Computed values

compound  space group  method  result  experiment
Sc2Nb2AlGa3Sb4  Cm  PBEsol  calculated density 7.141 g cm⁻³; mean nearest-neighbour (NN) spacing 2.805 Å; unit-cell parameter a 7.876 Å; b-axis length 7.912 Å; c lattice constant 7.711 Å; β (conventional cell) 104.8 °  -
tetragonal ZnCdO2  P4/mmm  PBE  calculated density 7.169 g cm⁻³; mean nearest-neighbour (NN) spacing 2.293 Å; avg. distance from Cd to its 6 NNs 2.299 Å; avg. distance from Zn to its 6 NNs 2.299 Å  -
rhombohedral Ga4AlIn3Sb8  R3m  LDA  calculated density 5.630 g cm⁻³; mean nearest-neighbour (NN) spacing 2.654 Å; unit-cell parameter a 8.774 Å; c lattice constant 21.56 Å; avg. distance from Al to its 4 NNs 2.654 Å; avg. distance from In to its 4 NNs 2.753 Å  -
monoclinic AlNbO4  -  PBEsol  calculated density 4.330 g cm⁻³; mean nearest-neighbour (NN) spacing 1.861 Å; unit-cell parameter a 12.15 Å; b-axis length 3.767 Å; c lattice constant 6.471 Å; β (conventional cell) 107.8 °  a = 12.156, b = 3.735, c = 6.489 Å (X-ray powder diffraction, on the paper's own axes)